Sr2AuCu (No. 160) | DFT-r2SCAN (remark: doubtful) | mean Fermi velocity 4.837 10⁵ m/s | Drude plasma energy (along c) 3.882 eV | resistivity times mean free path, ρλ (along c) 20.93 10⁻¹⁶ Ω m²
SrAgO2 (No. 123), +1.6% uniaxial strain along [001] | SevenNet-l3i5 (machine-learned potential) | lowest optical phonon at the zone centre (negative if imaginary) 84.85 cm⁻¹
WV (No. 221) | DFT (LDA) | density of states within about 0.2 eV of the Fermi level 0.725 states/eV per atom | mean Fermi velocity 6.376 10⁵ m/s
LuTiAl6 (P-6m2) | DFT-r2SCAN | formation energy -0.4 eV/atom
CdMg2Zn2STe4 (No. 8) | DFT-r2SCAN | volume 30 Å³/atom
baddeleyite TiO2, -1.5% biaxial strain in the (001) plane | DFT-r2SCAN | volume 10 Å³/atom [experiment: unstrained TiO2 (P21/c): volume = 8.68 Å³/atom (diffraction)]
Co2PtPdSi2 (No. 99), +0.75% uniaxial strain along [110] | DFT-PBEsol | volume 12 Å³/atom
Ru2Si3 (No. 194) | DFT-PBEsol | lowest optical phonon at the zone centre (negative if imaginary) 93.96 cm⁻¹
AgGaSe2 (R-3m) | DFT (LDA) | volume 19 Å³/atom [experiment: AgGaSe2 (I-42d): volume = 24.26 Å³/atom (diffraction)]
BaPdAgIn (No. 160) | DFT-r2SCAN | resistivity from phonons at 300 K (in the basal plane) 15.18 μΩ cm | resistivity from phonons at 300 K (along c) 89.63 μΩ cm | electron-phonon coupling constant λ 0.423 | electrons' mean free path at 300 K 7.488 nm
blue gold (AuIn2) | optB88-vdW | lowest optical phonon at the zone centre (negative if imaginary) 107.8 cm⁻¹
ZnTe | DFT-PBEsol (remark: doubtful) | mean electronic relative permittivity 9.071 | long-wavelength refractive index (mean over directions) 3.012 [experiment: electronic permittivity = 7.3 (cubic, 300 K), refractive index = 2.99 (cubic, at 633 nm)]
Mg4RhCu (No. 97) | PET-OMat-S (machine-learned potential) | bulk modulus 61 GPa
AuIrSe2 (No. 166) | PET-OMat-S (machine-learned potential) | volume 23 Å³/atom
Rb2MgGeTe4 (No. 121), +1.6% biaxial strain in the (100) plane, other dimensions held | DFT-r2SCAN | mean distance to the nearest neighbour 2.915 Å | shortest distance from Mg to its first shell of neighbours 2.858 Å | longest distance from Mg to its first shell of neighbours 2.858 Å
SnInSeS (No. 160) | DFT-r2SCAN | formation energy -0.4 eV/atom